* ScAl2LaO6 in No. 156: MACE-MPA-0 (machine-learned potential) (remark: without LO-TO splitting) maximum zone-center phonon frequency (no LO-TO splitting) 697 1/cm
* VTaN2 in No. 44: MACE-MPA-0 (machine-learned potential) (remark: without LO-TO splitting) maximum zone-center phonon frequency (no LO-TO splitting) 471 1/cm
* aluminum antimonide, -0.8% uniaxial strain along [110]: PBEsol (remark: without LO-TO splitting) maximum zone-center phonon frequency (no LO-TO splitting) 313 1/cm [experiment: unstrained AlSb (F-43m): highest zone-centre phonon = 319 cm⁻¹ (infrared reststrahlen reflectivity)]
* Al2PAs in No. 8: GFN1-xTB (tight binding) (remark: without LO-TO splitting) maximum zone-center phonon frequency (no LO-TO splitting) 406 1/cm
* ScAgCs2F6 in No. 225: PBEsol (remark: without LO-TO splitting) maximum zone-center phonon frequency (no LO-TO splitting) 502 1/cm
* MgGeN2 in R3m: PBEsol+D3(BJ) (remark: without LO-TO splitting) maximum zone-center phonon frequency (no LO-TO splitting) 821 1/cm
* OsCaO2S in No. 123: MACE-MPA-0 (machine-learned potential) (remark: doubtful: it relaxed to a cell whose proportions differ from the given one's by over 8%; without LO-TO splitting) maximum zone-center phonon frequency (no LO-TO splitting) 669 1/cm
* Al3B3N4As2 in No. 156: PET-OMAD-S+D3(BJ) (machine-learned potential) (remark: without LO-TO splitting) maximum zone-center phonon frequency (no LO-TO splitting) 1144 1/cm